{"formula": "tetragonal RuPdNi2", "sg": "P4/mmm, #123", "xc": "WC", "D(E) averaged from about 0.2 eV below to about 0.2 eV above EF [states/eV per atom]": 1.754, "average Fermi velocity [10⁵ m/s]": 2.562}
{"formula": "YCo2BSi", "sg": "I4mm", "xc": "TM", "D(E) averaged from about 0.2 eV below to about 0.2 eV above EF [states/eV per atom]": 0.406}
{"formula": "orthorhombic PbO2", "sg": "Pnnm, #58", "case": "pressure: 3 GPa", "xc": "DFT-LDA", "volume [Å^3/atom]": 13, "experimental value": "PbO2 (P42/mnm) at ambient pressure: volume 13.88 Å³/atom (diffraction)"}
{"formula": "Ba3Sr3Te2Se4", "sg": "C2", "xc": "r²SCAN", "avg. NN distance at the Te site (6 neighbors) [Å]": 3.375}